DFT results

TlNiTe (space group C2/m) by r2SCAN -> D(E) averaged from about 0.2 eV below to about 0.2 eV above EF 0.311 states/eV per atom
Mn3B4 (space group Immm) by rMS-RPBEl -> magnetic moment 0.84 μB/atom
Cu3TaS3Te (space group R3m) by PBEsol -> single-crystal elastic constant C13 31.59 GPa, single-crystal elastic constant C33 74.98 GPa, single-crystal elastic constant C44 34.61 GPa, Hill-averaged Poisson ratio 0.240, speed of sound (longitudinal, polycrystalline) 3.745 km s⁻¹, polycrystalline shear wave velocity 2.189 km s⁻¹
caesium hydride (space group Pm-3m) by LDA -> static relative permittivity 12.1
Zn4Au5Pd (space group Cmmm), on the lattice of PdAu5Cu4 by PBEsol -> bulk elastic modulus 206 GPa
carbon dioxide-III (space group Cmce), at 2 GPa by BEEF-vdW -> min. optical phonon freq. at Γ (imag. as negative) 61.55 cm-1
IrCoV2Si2 (space group P-4m2), +2% uniaxial strain along [110] by LDA (remark: doubtful: the gap is so narrow that the bands may be crossed or inverted) -> computed band gap 0.10 eV
SnGeSTe (space group Pm) by rev-vdW-DF2 -> electron effective mass m* 0.27 m_0
Pt4GeTe5 (space group R-3m), +2.4% biaxial strain in the (11-20) plane, other dimensions held by PET-OMat-S (machine-learned potential) -> energy relative to the unstrained structure 14.30 meV per atom, average in-plane normal stress (+ tensile, − compressive) 3.966 GPa
CuIF6 (space group R-3) by HSE06 -> computed band gap 1.19 eV
Zr2GeAs3 (space group P-4m2) by HSE06 -> atomic volume 18.7 Å³/atom
Pd8TeSe (space group C2), +1% biaxial strain in the (001) plane by r2SCAN -> D(E) averaged from about 0.2 eV below to about 0.2 eV above EF 0.639 states/eV per atom, energy relative to the unstrained structure 0.501 meV per atom, average in-plane normal stress (+ tensile, − compressive) 0.548 GPa
Sn2CuTe3 (space group Immm), +3.6% uniaxial strain along [100] by PBEsol -> D(E) averaged from about 0.2 eV below to about 0.2 eV above EF 0.400 states/eV per atom, energy relative to the unstrained structure 5.821 meV per atom, axial stress under uniaxial loading (tensile positive) 1.926 GPa
tetragonal monostrontium ruthenate (space group I4/mcm), at 3 GPa by BEEF-vdW -> atomic volume 12.4 Å³/atom [experiment: SrRuO3 (Pnma) at ambient pressure: volume 12.08 Å³/atom (diffraction)]
SrMoS3 (space group Pm-3m), at 3 GPa by LDA -> D(E) averaged from about 0.2 eV below to about 0.2 eV above EF 0.473 states/eV per atom
Al5GaP5As (space group P3m1), -1.2% biaxial strain in the (0001) plane by HSE06 -> atomic volume 20.5 Å³/atom
In2GeS5 (space group P1) by TM (remark: doubtful: it includes the strain energy of another functional's geometry) -> E_form -0.45 eV per atom
MgTiCuGa (space group Pmmm) by PBEsol -> atomic volume 15.3 Å³/atom
In2AlSbAs2 (space group P-3m1) by PBEsol -> E_form -0.08 eV per atom
delta′-dititanium nitride by WC -> D(E) averaged from about 0.2 eV below to about 0.2 eV above EF 0.429 states/eV per atom
Pt2CoW (space group I4/mmm), spins alternating (101) planes by r2SCAN (remark: doubtful: it includes the strain energy of another functional's geometry) -> ΔE vs. the FM-initialized calculation -61.70 meV per Co atom
BaSeCl (space group C2/m), on the lattice of BaSCl by HSE06 -> electron effective mass m* 0.85 m_0
BiAuCs2 (space group Cmcm) by HSE06 -> computed direct gap Eg,dir 1.296 eV
Al2GaB2P5 (space group R3m) by evGW0@r²SCAN -> computed direct gap Eg,dir 1.907 eV, median of the optical transition energies 6.147 eV
Zr2BC (space group Cmcm), on the lattice of Zr2BN by PBEsol -> Debye temperature from elastic wave velocities 675.7 K
hexagonal SrNiO3 (space group P63/mmc), at 9 GPa by revM06 -> computed direct gap Eg,dir 5.060 eV, median of the optical transition energies 7.869 eV
Bi3Sn2Au6Sb (space group Amm2), +0.8% uniaxial strain along [001] by PET-MAD-S 1.6 (machine-learned potential) -> atomic volume 24.5 Å³/atom
VMgO3 (space group Cmcm), -3% biaxial strain in the (010) plane, other dimensions held by rSCAN -> magnetic moment 0.20 μB/atom
SnGa2MgN4 (space group Pmm2), -1.2% uniaxial strain along [010] by HSE06 -> lattice constant a 3.283 Å, unit-cell parameter b 6.513 Å, c-axis lattice parameter 4.690 Å, ρ_calc 5.604 g/cm³, ⟨dNN⟩ 1.965 Å, minimum first-shell distance around Ga 1.886 Å
Zn3Hg2MgSe6 (space group Pmm2) by evGW0@r²SCAN -> lowest photon energy hν with α ≥ 10 μm⁻¹ 2.871 eV, power reflection coefficient at 589 nm 24.05 %, RI at 589 nm 2.885, imaginary refractive index (589 nm) 0.315, RI at 193 nm 2.640, imaginary refractive index (193 nm) 1.784
Sn6S2PoTe3 (space group C2/m), +2.25% uniaxial strain along [010] by r2SCAN -> power reflection coefficient at 589 nm 65.86 %, imaginary refractive index (589 nm) 4.700, RI at 193 nm 1.223, imaginary refractive index (193 nm) 1.518
IrPrSi (space group P4/nmm) by PBEsol -> ρ_calc 10.39 g/cm³, ⟨dNN⟩ 2.639 Å, lattice constant a 4.053 Å, c-axis lattice parameter 7.026 Å, mean distance d_avg of the 4 nearest atoms from the Ir site 2.441 Å